Calculated properties

Zr2CuP2 (P6_3/mmc, #194)
functional: PET-MAD-S 1.6 (machine-learned potential)
formation energy from the elements: -1.20 eV per atom

NbRu2Al (P4/mmm)
functional: GGA-PBEsol
formation energy from the elements: -0.58 eV per atom

SrCaMgGa7 (P-4m2, #115), 2 + 2 superlattice
functional: GGA-PBEsol
cell volume per atom: 20.8 Å³/atom

HfZrTiN (Cm, #8), 1 + 1 superlattice
functional: GGA-PBEsol
cell volume per atom: 16.0 Å³/atom

LaZrCo2SiGe (P2/m), 1 + 1 superlattice
functional: MACE-MPA-0 (machine-learned potential)
formation energy from the elements: -0.67 eV per atom

Zr2Ta2FeCo (P422, #89), 2 + 2 superlattice
functional: r²SCAN
cell volume per atom: 16.8 Å³/atom

scandium monoselenide (P6_3/mmc, #194)
functional: PET-MAD-S 1.6 (machine-learned potential)
cell volume per atom: 20.3 Å³/atom
expt.: ScSe (Fm-3m): volume 20.09 Å³/atom (diffraction)

LaFeC2 (Cc, #9)
functional: PBEsol+DMFT
largest long-lived d-shell local moment in the paramagnetic state: 0.756 μB
maximum instantaneous local moment of a d shell: 1.888 μB
quasiparticle mass enhancement 1/Z: 1.875

TiCrAu10 (Pmmm, #47), 1 + 1 superlattice
functional: GGA-PBEsol
density of states within about 0.4 eV of the Fermi energy: 0.606 states/eV per atom
spin polarization near the Fermi level: 11.81 %
max. atomic spin moment ms: 3.496 μB

ordered Sn0.5Ge0.5S (P2_1/c, #14), 2 + 2 superlattice
functional: rev-vdW-DF2
me*: 0.28 m_0

Cu2C2N2SeS (Pc), 2 + 2 superlattice
functional: revTPSS
me*: 0.48 m_0

ordered Ta0.5Nb0.5SeS (Pm, #6), 2 + 2 superlattice
functional: rMS-RPBEl
calculated band-gap energy: 0.00 eV

ordered ScFeSi0.75Ge0.25 (Pm, #6)
functional: GGA-PBEsol
cell volume per atom: 14.4 Å³/atom

La2NiPtGe4 (Amm2), 1 + 1 superlattice
functional: optB86b-vdW
density of states within about 0.4 eV of the Fermi energy: 0.434 states/eV per atom

KBaSb (P6_3/mmc, #194)
functional: PET-OMAD-S+D3(BJ) (machine-learned potential)
cell volume per atom: 35.2 Å³/atom

ordered Cd0.5Hg0.5CN2 (P-3m1, #164), 3 + 3 superlattice
functional: LDA
orientationally averaged effective hole mass (harmonic average): 1.509 m_0

TaNiPt (Amm2), 1 + 1 superlattice
functional: r²SCAN
formation energy from the elements: -0.53 eV per atom

Ti2ZnN (Cmcm, #63)
functional: LDA
density of states within about 0.4 eV of the Fermi energy: 0.557 states/eV per atom

Ca2LaScCu2Se6 (Pm, #6), 1 + 1 superlattice
functional: GGA-PBEsol
formation energy from the elements: -1.47 eV per atom

ZrMnZn3Hg (R3m)
functional: GGA-PBEsol
formation energy from the elements: -0.01 eV per atom

Co2ZrSiGe (Cmme), 2 + 2 superlattice
functional: MACE-MPA-0 (machine-learned potential)
G_VRH: 88.94 GPa
E_VRH: 230.5 GPa
ν (Hill average): 0.296
longitudinal wave speed cL in a polycrystal: 6.488 km s⁻¹
polycrystalline shear wave velocity: 3.494 km s⁻¹
Debye temperature from elastic constants: 480.4 K

Y2PdAl (Amm2, #38)
functional: GGA-PBEsol
density of states within about 0.4 eV of the Fermi energy: 0.943 states/eV per atom

antiperovskite Lu3AlC
functional: SevenNet-l3i5 (machine-learned potential)
cell volume per atom: 21.4 Å³/atom

MnNi4Cu3 (P4/mmm)
functional: LDA
cell volume per atom: 10.4 Å³/atom